TM run on TlPtF₃ (space group Pm3̄m) finished: atomic volume = 16 A^3/atom
r2SCAN run on VSn₂ (space group P6₄22) finished: DOS within ~0.2 eV of E_F = 0.243 states/eV per atom, spin polarization around the Fermi energy = -87.42 %, maximum site-projected spin moment = 1.192 μB
MACE-MPA-0 (machine-learned potential) run on Ag₂CrGaO₄ (space group C2/m) finished: arithmetic mean of the Voigt and Reuss shear moduli = 55.63 GPa, isotropic Young's modulus in the Voigt–Reuss–Hill (VRH) scheme = 147.7 GPa, Poisson's ratio ν_H in the Hill approximation = 0.328, longitudinal acoustic velocity (polycrystalline average) = 5.734 km s⁻¹, polycrystalline transverse sound velocity = 2.904 km s⁻¹, Debye temperature Θ_D from the average sound velocity = 416.1 K
r2SCAN run on BeCd₆Se₇ (space group R3) finished: atomic volume = 27 A^3/atom
PBEsol run on Rb2TeCl4Br2 (space group I4/mmm) finished: formation energy from the elements = -1.3 eV per atom
PBEsol run on MnFe2PdNi2 (space group Pmmm), at 4.5 GPa finished: calculated E_g = 0.0 eV
HSE06 run on MgVO₃ (space group Cmcm), (100) in-plane biaxial strain of +0.8% finished: cell parameter a = 5.239 angstrom, lattice constant b = 10.17 angstrom, cell parameter along the c axis = 5.263 angstrom, calculated density = 2.920 g/cm^3, average nearest-neighbor distance = 1.827 angstrom, minimum distance from O to its nearest neighbors = 1.642 angstrom
RPA@PBEsol run on FeIr₂Ge (space group Fm3̄m) (remark: doubtful: it includes the strain energy of another functional's geometry) finished: formation energy from the elements = -0.1 eV per atom
vdW-DF3-opt2 run on In2NP (space group P3m1), P3m1 order with 12% unlike pairs (remark: doubtful: it includes the strain energy of another functional's geometry) finished: relative energy taking the P3m1 atomic ordering with 25% unlike-species pairs as zero = -8.713 meV per atom
vdW-DF-C09 run on Pb₄Ge₇C₅ (space group Pm), in the Sn₄Ge₇C₅ lattice finished: DOS within ~0.4 eV of E_F = 0.265 states/eV per atom
r2SCAN run on L12 VPt₃, (001) in-plane biaxial strain of +2% finished: net magnetization = 0.4 μB per atom [measured: unstrained VPt3 (Cu3Au type, Pm-3m): saturation moment per atom = 0.0253 μB (atomically ordered)]
PBEsol run on CePd₂In (space group Fm3̄m) finished: atomic volume = 20 A^3/atom [measured: CePd2In (P63/mmc): volume = 21.32 Å³/atom (diffraction)]
GFN1-xTB (tight binding) run on germanium carbide (space group P6₃/mmc), -3.6% strain along [0001], no Poisson relaxation (remark: doubtful: it relaxed to a cell whose proportions differ from the given one's by over 8%; without LO-TO splitting) finished: top zone-centre optical mode = 809 cm⁻¹
PBEsol run on Nb₂WCo₄Ag (space group Pmmm) finished: DOS within ~0.2 eV of E_F = 0.914 states/eV per atom
PBEsol+DMFT run on Cu3Fe2Co (space group Pm), at 4 GPa finished: highest long-lived on-site d-electron moment in the paramagnetic (PM) phase = 2.028 μB, instantaneous d-shell moment (maximum over sites) = 2.451 μB
rMGGAC run on Al₂OTe₂ (space group Imm2) finished: calculated E_g = 3.3 eV
WC run on Sc₃VRu₄ (space group R3̄m) finished: calculated E_g = 0.0 eV
r2SCAN run on CrMn₂Pt (space group Fm3̄m) (remark: doubtful) finished: formation energy from the elements = -0.1 eV per atom
r2SCAN run on Nb₅CrMn₆ (space group Immm) finished: calculated density = 8.569 g/cm^3, average nearest-neighbor distance = 2.567 angstrom, cell parameter a = 4.252 angstrom, lattice constant b = 6.031 angstrom, cell parameter along the c axis = 12.79 angstrom, mean bond length between the Nb site and its 8 nearest neighbours = 2.615 angstrom
LDA run on Y₃Zn₂Ga (space group P3̄m1), (0001) in-plane biaxial strain of +2.4% finished: calculated E_g = 0.0 eV
PBEsol run on ordered Zr₀.₅Ti₁.₅B (space group P1̄), (100) in-plane biaxial strain of +0.75% finished: DOS within ~0.4 eV of E_F = 0.782 states/eV per atom, strain-induced change in total energy = 1.567 meV per atom, mean in-plane normal stress in the tension-positive convention = 2.393 GPa
HLE16 run on Mg₂Pb₅S₅Se₂ (space group Cm), [010] axis strained uniaxially by -3% finished: calculated E_g = 1.4 eV
PET-OMat-S (machine-learned potential) run on VAu (space group R-3m) finished: energy relative to the P21/m phase = 184.7 meV per atom
HSE06 run on WAs (space group Pnma), in the WP lattice finished: bulk modulus B = 352 GPa